Computed values

SrTa7O9 in P4/mmm by DFT-PBEsol -> volume per atom 12 Å³ per atom
tetragonal TiRh₄In₃ intermetallic in I4/mmm by DFT-r2SCAN -> volume per atom 16 Å³ per atom
HfCo2Sn in P42/mmc, spins alternating (100) planes by DFT-PBEsol -> volume per atom 15 Å³ per atom; vs experiment: HfCo2Sn (Fm-3m): volume = 15.03 Å³/atom (diffraction)
monoclinic cobalt nickel silicide (CoNi₄Si₁₀) in C2/m, -1% uniaxial strain along [001] by PET-OMat-S (machine-learned potential) -> volume per atom 13 Å³ per atom